formula; symmetry; system; experiment; theory; remark; net moment [μB per atom]
FePdNi; Amm2; -; -; r2SCAN; -; 1.37
Sr2RuAlO6; Fm-3m; -1% equibiaxial strain in (001); -; LDA; not the ground state; 0.13
Ce2Ag2O2TeS; Imma; -; -; r2SCAN; -; 0.25
MnCo3; P-6m2; -; Co0.75Mn0.25 (alloy, Fm-3m): saturation moment per atom = 0.5 μB (magnetisation); HSE12s; -; 2.36
TaCo2Ga; P4/mmm; -; -; v2-sregTM; -; 0.50
Fe5CoRh2; I4/mmm; -1.5% equibiaxial strain in (001); -; rMS-RPBEl; -; 2.29
VPt2S6; P-3m1; at 2 GPa; -; OFR2; -; 0.13
Ba2CoB2O6; R-3m; -; -; mBEEF; -; 0.27
CrAsSe; Pca2_1; moments aligned ↑↑↓↓; -; PBEsol+SOC; -; 0.00
UCoGa; P-62m; -; saturation moment per atom = 0.1867 μB (1.8 K, spontaneous magnetisation along c); GAM; doubtful; 0.62
Co2NiAl3; P3m1; -; -; TPSS; -; 0.58
Na2MnSnO4; P2/m; ferromagnetic (100) planes stacked antiferromagnetically; -; r2SCAN; -; 0.00
Fe2Co9Pd; P3m1; [0001] axis strained uniaxially by -2%; -; r2SCAN; -; 1.77
ScFeO3; P4mm; -; -; LDA+U; -; 0.00
Eu2Zn7Al; P-4m2; [110] axis strained uniaxially by +2%; -; PBEsol+SOC; -; 1.37
Rb2MoOCl5; I4mm; +1% equibiaxial strain in (110); -; PBEsol; -; 0.11